potassium sodium tin selenide K3NaSn3Se8 (P4/nbm)
functional: vdW-DF2
calculated minimum direct band gap: 0.99 eV

hashemite (barium chromate)
functional: revPBE+D3
calculated band-gap energy: 2.90 eV
lab value: band gap 2.6 eV

distorted inverse spinel lithium copper vanadate
functional: PBE+U
Cu spin moment: 0.57 μ_B
lab value: ordered moment 0.31 μB (orthorhombically distorted inverse spinel, single crystal, for Cu, elastic neutron diffraction)

pyrite iron disulfide
functional: vdW-DF3-opt2
B_0: 166 GPa
lab value: bulk modulus 147.9 GPa (pyrite, from single-crystal elastic constants)

cubic Laves phase Co2Hf
functional: PBE+D3
volume: 13.2 Å3/atom
lab value: volume 13.68 Å³/atom (diffraction)

La4310 (La4Ni3O10) (Cmce)
functional: RPBE
remark: in its own antiferromagnetic order
total magnetic moment per atom: 0.00 μB/atom

YAlO3 (Pnma)
functional: SCAN
B_0: 212 GPa
lab value: bulk modulus 192 GPa (GdFeO3-type perovskite, isothermal, from high-pressure compression)

YVO4 (I41/amd)
functional: vdW-DF-cx
calculated minimum direct band gap: 2.92 eV
lab value: band gap 3.8 eV (zircon, single crystal, optical absorption and reflectance)

CsSCN (Pnma)
functional: r2SCANh
elastic tensor component C33: 27.7 GPa
elastic tensor component C44: 2.4 GPa
elastic tensor component C66: 3.3 GPa

barium manganese phosphide BaMn2P2 (I4/mmm)
functional: revPBE
E_form: -0.81 eV/atom

pyrochlore Os2KO6
functional: SCAN
cell parameter a: 10.054 Å
lab value: a = 10.09 Å (beta-pyrochlore)

filled skutterudite Fe4PrP12
functional: PET-OMat, Reuss's bound at 300 K, on a structure that the potential relaxed and DFT didn't
B_0: 143 GPa

sodium indium selenide NaInSe2 (R-3m), structure relaxed at the r²SCAN level
functional: B3LYP
calculated minimum direct band gap: 2.37 eV

Ga2BaGe2O8 (P21/c)
functional: revPBE+D3
cell parameter a: 8.941 Å
unit-cell edge length b: 10.014 Å
unit-cell parameter c: 9.236 Å
beta: 90.19 degrees

C15 Al2Ca (Fd-3m)
functional: BEEF-vdW
E_form: -0.32 eV/atom
lab value: formation enthalpy -100 kJ/mol

olivine lithium nickel phosphate
functional: revPBE+D3
remark: D3 may have made this false; the highest of several in any direction
LO(Γ) frequency: 1126 1/cm